Compound & Space group & System & Method & Calculated bandgap [eV] & observed \\
\hline
TiReSe$_4$ (titanium rhenium selenide) & P-6m2 & on the lattice of WReSe4 & vdW-DF-cx & 0.0 & - \\
Ga2B3N3As2 & Cm & - & PBE0@PBE & 1.9 & - \\
B20 OsSi & - & - & HSEsol & 1.1 & band gap 0.34 eV (direct) \\
WSSe & P-3m1 & -1.2% uniaxial strain along [1-100] & GW (G₀W₀@PBE) & 1.1 & WSSe (P3m1): optical gap 1.9 eV (film, 1 layer, 0 K, photoluminescence) \\
LuInO3 & Pnma & - & DFT (PBE) & 2.6 & - \\
Ta-Ru compound Ta$_3$Ru$_2$ & P4/mmm & at 4.5 GPa & DFT (PBE) & 0.0 & - \\
AlBN2 & P3m1 & +1.2% uniaxial strain along [0001] & DFT (PBE) & 4.1 & - \\
ordered GaTe$_{0.25}$Se$_{0.5}$S$_{0.25}$ & P3m1 & P3m1 order with 12% unlike pairs & DFT-LDA & 0.3 & - \\
rutile GeO2 & P42/mnm & +1% biaxial strain in the (001) plane & DFT (PBEsol) & 1.5 & unstrained GeO2 (rutile, P42/mnm): band gap 4.68 eV \\
CaMg$_2$Sb$_2$ (calcium magnesium antimonide) & P-3m1 & +2.4% biaxial strain in the (10-10) plane & DFT-LDA & 0.7 & - \\
ordered Ta$_{0.5}$Nb$_{0.5}$C & P-6m2 & +2.4% biaxial strain in the (11-20) plane & DFT (PBE) & 0.0 & - \\
CoAu2Cu & C2/m & -1% biaxial strain in the (100) plane & DFT (PBEsol) & 0.0 & - \\